DFT results

pyrite-type MgO2, -3% (001) biaxial strain
functional: M11
calculated lowest direct bandgap: 12.43 eV
observed: MgO2 (Pa-3): optical gap = 4.41 eV (nanostructure, UV-Vis absorption)

LaBiO4 in I4_1/a, at the lattice parameters of LaSbO4
functional: HSE
calculated lowest direct bandgap: 2.898 eV